Task: estimate the DFT-r2SCAN result for B<sub>4</sub>ThTi (space group Cmmm) (keeping the ThVB<sub>4</sub> lattice) (remark: without LO-TO splitting).
Answer: highest-frequency Γ mode without LO–TO splitting 882 1/cm

Experiment gives C (Fd-3m) a highest zone-centre phonon of 1332 cm⁻¹ (diamond, single crystal, T2g, Raman).
Q: What does DFT-r2SCAN give for cubic diamond (C) (remark: without LO-TO splitting)?
A: The highest-frequency Γ mode without LO–TO splitting is 1323 1/cm.

Task: estimate the MACE-MPA-0 (machine-learned potential) result for CeTiO2S (space group P4/mmm) (remark: without LO-TO splitting).
Answer: highest-frequency Γ mode without LO–TO splitting 413 1/cm

Task: estimate the PET-OMAD-S (machine-learned potential) result for Ge<sub>3</sub>Si<sub>5</sub>Ti<sub>3</sub>W (space group P2) (remark: without LO-TO splitting).
Answer: highest-frequency Γ mode without LO–TO splitting 403 1/cm

Task: estimate the PET-OMAD-S+D3(BJ) (machine-learned potential) result for Sc5Al2N7 (space group R-3m) (remark: without LO-TO splitting).
Answer: highest-frequency Γ mode without LO–TO splitting 715 1/cm

Measurements on Ba2CaMoO6 (Fm-3m) find a highest zone-centre phonon of 802 cm⁻¹ (powder, Raman).
Q: What does DFT-PBEsol give for Ba<sub>2</sub>CaMoO<sub>6</sub> (space group I4/m) (remark: without LO-TO splitting)?
A: The highest-frequency Γ mode without LO–TO splitting is 785 1/cm.

Task: estimate the MEAM (force field) result for Co<sub>7</sub>Fe<sub>8</sub>Ni (space group P4/mmm) (remark: without LO-TO splitting).
Answer: highest-frequency Γ mode without LO–TO splitting 286 1/cm

Task: estimate the MACE-MPA-0 (machine-learned potential) result for Mo2Co3Pd3 (space group Pmmm) (remark: without LO-TO splitting).
Answer: highest-frequency Γ mode without LO–TO splitting 223 1/cm

Experimentally, unstrained NbP (non-centrosymmetric body-centred tetragonal (NbAs type), I41md) has a highest zone-centre phonon of 389.2 cm⁻¹ (single crystal, 300 K, polarized micro-Raman).
Q: What does DFT-PBEsol give for NbP (space group I4<sub>1</sub>md) (biaxially strained by -3% in the (110) plane, cell otherwise fixed) (remark: without LO-TO splitting)?
A: The highest-frequency Γ mode without LO–TO splitting is 432 1/cm.

Q: What does DFT-r2SCAN give for AlB2-type B<sub>2</sub>Nb (uniaxial strain ∥ [0001]: +2%) (remark: without LO-TO splitting)?
A: The highest-frequency Γ mode without LO–TO splitting is 809 1/cm.

Q: What does PET-OMAD-S+D3(BJ) (machine-learned potential) give for SrHfSb2Te2 (space group P4mm) (-2.25% biaxial strain in the (100) plane) (remark: without LO-TO splitting)?
A: The highest-frequency Γ mode without LO–TO splitting is 176 1/cm.

Q: What does PET-OMAD-S (machine-learned potential) give for In3AlAs3Sb (space group Pmm2) (remark: without LO-TO splitting)?
A: The highest-frequency Γ mode without LO–TO splitting is 321 1/cm.

Task: estimate the MACE-MPA-0 (machine-learned potential) result for Ge<sub>7</sub>Si<sub>4</sub>Sn (space group Cm) (remark: without LO-TO splitting).
Answer: highest-frequency Γ mode without LO–TO splitting 397 1/cm

Experiment gives CdS (F-43m) a highest zone-centre phonon of 246 cm⁻¹ (film, 4.1 nm, 100 K, in situ resonant Raman).
Task: estimate the DFT-PBE result for cubic CdS (space group F-43m) (remark: without LO-TO splitting).
Answer: highest-frequency Γ mode without LO–TO splitting 218 1/cm

Task: estimate the SevenNet-0 (machine-learned potential) result for Al<sub>5</sub>CoCuIrPt<sub>2</sub> (space group Pm) (remark: without LO-TO splitting).
Answer: highest-frequency Γ mode without LO–TO splitting 367 1/cm

Q: What does DFT-PBEsol give for Hg<sub>2</sub>Te<sub>3</sub>Zn (space group C2) (remark: without LO-TO splitting)?
A: The highest-frequency Γ mode without LO–TO splitting is 198 1/cm.